PBEsol gives cubic Nb3V (Fm-3m, #225) an atomic volume of 16.4 Å^3/atom.
PBEsol predicts that tetragonal BInN2 (P-4m2, #115) (P = 3 GPa) has an atomic volume of 9.8 Å^3/atom.
PET-OMAD-S (machine-learned potential) gives tetragonal MgMoPd6 (P4/mmm, #123) (remark: without LO-TO splitting) a top zone-centre optical mode of 256 cm-1.
PBEsol gives orthorhombic AlCaGaSe4 (Ama2, #40) a Debye temperature from elastic wave velocities of 254.8 K.
SevenNet-0 (machine-learned potential) gives orthorhombic CuMgO2 (Cmme, #67) (+3% axial strain in the [010] direction) an atomic volume of 9.8 Å^3/atom.
LDA gives SrBeSbH (P3m1) (-3% uniaxial strain along [0001]) a minimum optical phonon frequency ω_min at the Γ point (imaginary modes negative) of 138.0 cm-1.
HSE06 gives rutile GeO2 (P42/mnm) (-1% biaxial strain in the (110) plane) a calculated band gap of 3.97 eV. When unstrained GeO2 (rutile, P42/mnm) is measured, the optical gap is 5.35 eV (direct-allowed transition).
WC gives tetragonal GeHgRb2Se4 (I-42m, #121) a calculated band gap of 1.43 eV.
PBEsol predicts that SrMgO2 (P3121) has a low-frequency dielectric constant of 12.8.
LDA predicts that NbWCr2 (Fm-3m) has an elastic stiffness coefficient c44 of 79.42 GPa, a ν (Hill average) of 0.328, a v_L (polycrystal) of 5.993 km/s, an aggregate shear-wave velocity V_S of 3.034 km/s and a Debye temperature from elastic wave velocities of 424.7 K.
PBEsol predicts that orthorhombic F3KNaRb (Imm2, #44) has a frequency of the highest optical mode at Γ in the computed cell of 327.5 cm-1.
r²SCAN gives tetragonal B2Ni2Ti (I4/mmm, #139) a phonon-induced electrical resistivity parallel to the basal plane at 300 K of 22.11 micro-ohm cm, a ρ_c (phonon-limited, 300 K) of 9.059 micro-ohm cm, a dimensionless electron–phonon coupling λ_el-ph of 0.376 and an electron MFP at 300 K of 6.896 nm.
HSE06 predicts that YAg (P63/mmc) has an E_form of -0.09 eV per atom. Experiment gives YAg (Pm-3m) a formation enthalpy of -53.6 kJ/mol.
r²SCAN+rVV10 gives monoclinic AsBiLu2O8 (C2, #5) (+2.4% (001) biaxial strain, out-of-plane dimension fixed) a strain energy E_s of 14.33 meV/atom and a mean in-plane stress σ_∥ (positive = tensile) of 7.516 GPa.
PBEsol predicts that PNO (I212121) (+2% biaxial strain in the (010) plane) has a minimum optical phonon frequency ω_min at the Γ point (imaginary modes negative) of 196.5 cm-1, a direction-averaged lattice contribution to the thermal conductivity at 300 K of 42.79 W/m·K and a mean phonon thermal conductivity κ_ph at 300 K, excluding phonon-isotope scattering of 42.84 W/m·K.
AM05 gives KNaMgSiS4 (I222) a directional harmonic mean hole mass ⟨1/m_h*⟩⁻¹ of 1.241 m_e.